Computed values

1. cubic molybdenum dioxide [Fm-3m, no. 225]: SCAN (remark: doubtful: it includes the strain energy of another functional's geometry) energy relative to the Fd-3m structure -354.7 meV/atom
2. cubic trinickel tetrasulfide [Fd-3m, no. 227]: SevenNet-l3i5 (machine-learned potential) volume 14.9 Å³/atom [measured: volume = 15.10 Å³/atom (diffraction)]
3. naquite (iron monosilicide), -4.5% uniaxial strain parallel to [111]: PBEsol volume 10.4 Å³/atom
4. W3ZrN4 [P3m1]: PBEsol (remark: doubtful: it includes the strain energy of another functional's geometry) formation energy -0.41 eV/atom
5. orthorhombic tantalum(V) oxide [Cmmm, no. 65], +3% uniaxial strain parallel to [001]: PET-OMat-S+D3(BJ) (machine-learned potential) volume 14.4 Å³/atom [measured: unstrained Ta2O5 (Pmmm): volume = 12.73 Å³/atom (diffraction)]
6. rhombohedral indium aluminum oxide InAlO<sub>3</sub> [R3, no. 146], (0001) biaxial strain, ε<sub>∥</sub> = +2.25%, ε<sub>⊥</sub> = 0: LDA electron effective mass 0.26 m_e
7. orthorhombic Pb<sub>3</sub>CdSeTe<sub>3</sub> [Amm2, no. 38]: GFN1-xTB (tight binding) lowest optical phonon at the zone centre (negative if imaginary) 26.32 cm⁻¹
8. ordered In0.5Ga0.5AlO3 [Cm, no. 8]: SevenNet-0+D3(BJ) (machine-learned potential) formation energy -2.34 eV/atom
9. tetragonal barium titanium tin oxide Ba<sub>2</sub>TiSnO<sub>6</sub> [P4/mmm, no. 123], +2.4% uniaxial strain parallel to [001]: PBE electron effective mass 0.29 m_e
10. hexagonal Na<sub>2</sub>V<sub>3</sub>S<sub>6</sub>Te [P-62m, no. 189], strained +1.12% in shear between [0001] and [1-100]: r²SCAN mean distance to the nearest neighbour 2.447 Å, shortest distance from Te to its first shell of neighbours 2.765 Å, longest distance from Te to its first shell of neighbours 2.765 Å
11. monoclinic Zr<sub>2</sub>Ti<sub>2</sub>CoPt intermetallic [C2/m, no. 12]: PBEsol lattice constant a 8.669 Å, lattice constant b 5.301 Å, lattice constant c 5.273 Å, density 8.916 g/cm³, mean distance to the nearest neighbour 2.672 Å, β of the conventional cell 125.1 °
12. tetragonal thallium scandium telluride TlScTe<sub>2</sub> [P4/mmm, no. 123]: PBEsol formation energy -0.45 eV/atom